First-principles data

## Mg4SnSiO8 [P3m1], +2% uniaxial strain along [1-100]
r2SCAN results
electron effective mass: 0.45 m₀

## LiSbO2 [P4/nmm]
HSE06+D3 results
calculated minimum direct band gap: 1.698 eV
median of the energy distribution of optical transitions: 5.466 eV

## Mg3Zn2STe4 [R3m]
PET-OMAD-S (machine-learned potential) results
cell volume per atom: 29.0 Å³/atom

## hexagonal CaLa2Zn6 [P6/mmm], uniaxial strain ∥ [0001]: -0.75%
mBEEF results
calculated band gap: 0.00 eV

## trigonal As2CuLuMg [P3m1]
PBEsol results
ΔHf: -0.76 eV atom⁻¹

## K2Zn2STeSe [Cm]
r2SCAN results
remark: doubtful: it includes the strain energy of another functional's geometry
ΔHf: -1.05 eV atom⁻¹

## rhombohedral OScSi [R-3m], in the YSiO lattice
PBE0-1/3 results
calculated minimum direct band gap: 2.267 eV
median of the energy distribution of optical transitions: 4.842 eV

## monoclinic BGa2Mn2Y2 [C2/m]
PET-OMAD-S (machine-learned potential) results
cell volume per atom: 16.4 Å³/atom

## triclinic Nb9S8 [P1]
PET-OMat-S (machine-learned potential) results
frequency of the lowest Γ-point optical mode (negative values denote imaginary frequencies): 114.3 cm^-1

## tetragonal Al4DyNb2 [I4/mmm]
PBEsol results
ρ: 5.965 g/cm³
average nearest-neighbor distance: 2.721 Å
unit-cell edge length a: 6.873 Å
c lattice constant: 5.378 Å
mean Dy-site bond distance (CN = 20): 3.385 Å

## tetragonal Hf2PtRe [P4/mmm]
r2SCAN results
calculated band gap: 0.00 eV

## Ti3Pd3Si2Ge [P-6]
r2SCAN results
cell volume per atom: 15.0 Å³/atom

## triclinic Hg2SSe2Te2Zn3 [P1], 54% unlike-species pairs, P1 ordering
PBEsol results
cell volume per atom: 26.2 Å³/atom

## C10H14O4Pt [P-1], at 1.5 GPa
rVV10 results
cell volume per atom: 8.5 Å³/atom
observed: C10H14O4Pt (P-1) at ambient pressure: volume 9.54 Å³/atom (200 K, diffraction)

## monoclinic ordered Sn0.375Ge0.625Te [Cm]
PBEsol results
cell volume per atom: 27.8 Å³/atom

## orthorhombic xenon [Fmmm]
HSE06+D3 results
total energy relative to the hexagonal close-packed (A3) phase: 12.80 meV atom⁻¹